How well do first-principles methods describe Ce3InO (Pm-3m)?

Lattice constant a: calculated: PBEsol 4.811 Å | measured: 4.997 Å (X-ray powder diffraction)